{"formula": "Ti3Pb", "sg": "P6_3/mmc, hexagonal", "xc": "r2SCAN meta-GGA", "remark": "without LO-TO splitting", "top optical phonon [cm⁻¹]": 262}
{"formula": "CsK2Au3", "sg": "P4/mmm, tetragonal", "xc": "PET-OMat-S (machine-learned potential)", "remark": "without LO-TO splitting", "top optical phonon [cm⁻¹]": 130}
{"formula": "CsK2AsO4", "sg": "I-42m, tetragonal", "case": "at 2.5 GPa", "xc": "r2SCAN meta-GGA", "lowest optical phonon at the zone centre (negative if imaginary) [cm⁻¹]": 58.40, "mean electronic relative permittivity": 2.617, "long-wavelength refractive index (mean over directions)": 1.618, "birefringence (extraordinary less ordinary index)": -0.001}
{"formula": "TiNbZr4Zn6", "sg": "I4/mmm, tetragonal", "xc": "SevenNet-l3i5 (machine-learned potential)", "remark": "doubtful: it relaxed to a cell whose proportions differ from the given one's by over 8%", "highest zone-centre vibration of the computed cell [cm⁻¹]": 217.1, "energy of mixing from TiZr2Zn3 and NbZr2Zn3 in the P4/mmm structure [meV/atom]": 3.334}
{"formula": "CsRb2Au3Br6", "sg": "C2/m", "xc": "r2SCAN meta-GGA", "remark": "without LO-TO splitting", "top optical phonon [cm⁻¹]": 246}
{"formula": "ZnSiBi2", "sg": "I-42d, tetragonal", "xc": "PET-OMat-S (machine-learned potential)", "volume [Å³ per atom]": 32.0}
{"formula": "Cd3SSeTe", "sg": "Cm, monoclinic", "xc": "r2SCAN meta-GGA", "volume [Å³ per atom]": 29.6}
{"formula": "Ge5STe4", "sg": "R-3m", "xc": "DFT (PBEsol)", "bulk modulus [GPa]": 59}
{"formula": "NaAgAl2S4", "sg": "I-4", "case": "-2% biaxial strain in the (001) plane", "xc": "HSE06 hybrid DFT", "lattice constant a [Å]": 5.832, "lattice constant c [Å]": 10.31, "density [g/cm³]": 2.964, "mean distance to the nearest neighbour [Å]": 2.349, "shortest distance from Na to its first shell of neighbours [Å]": 2.673, "longest distance from Na to its first shell of neighbours [Å]": 2.673}
{"formula": "RbMgAs", "sg": "P4/nmm, tetragonal", "xc": "PBEsol+D3", "energy of formation [eV per atom]": -0.70}
{"formula": "InS", "sg": "Pnnm", "case": "-1.5% biaxial strain in the (010) plane", "experiment": "unstrained InS (Pnnm): highest zone-centre phonon 317.6 cm⁻¹ (single crystal, 300 K, Raman scattering)", "xc": "r2SCAN meta-GGA", "remark": "without LO-TO splitting", "top optical phonon [cm⁻¹]": 337}
{"formula": "orthorhombic cadmium diphosphide", "experiment": "CdP2 (P43212): refractive index 3.422 (single crystal, at 632.8 nm, in the basal plane, 293 K); CdP2 (tetragonal): electronic permittivity 7.7 (single crystal, along c, 300 K, infrared reflectivity oscillator fit)", "xc": "DFT (PBEsol)", "lowest optical phonon at the zone centre (negative if imaginary) [cm⁻¹]": 56.19, "mean electronic relative permittivity": 10.03, "long-wavelength refractive index (mean over directions)": 3.167}
{"formula": "SrPb2SiCl2", "sg": "C2/m", "xc": "HSE06 hybrid DFT", "calculated band gap [eV]": 0.00}
{"formula": "TaNbAsP", "sg": "Pmm2, orthorhombic", "case": "(001) biaxial strain, ε = -2%", "xc": "r2SCAN meta-GGA", "density of states within about 0.2 eV of the Fermi level [states/eV per atom]": 0.121, "energy relative to the unstrained cell [meV/atom]": 15.89, "mean in-plane stress, positive in tension [GPa]": -7.608}
{"formula": "ZnNS3", "sg": "C2/m, monoclinic", "xc": "rVV10", "lowest optical phonon at the zone centre (negative if imaginary) [cm⁻¹]": -62.78}
{"formula": "Cs2Rb2TlBr5", "sg": "C2, monoclinic", "xc": "DFT (PBEsol)", "shear modulus (Hill average) [GPa]": 6.08, "Young's modulus (Hill average) [GPa]": 15.84, "highest zone-centre vibration of the computed cell [cm⁻¹]": 95.55, "energy of mixing from Cs4TlBr5 and Rb4TlBr5 in the I4 structure [meV/atom]": 4.372, "Poisson's ratio (Hill average)": 0.302, "longitudinal speed of sound in a polycrystal [km/s]": 2.275}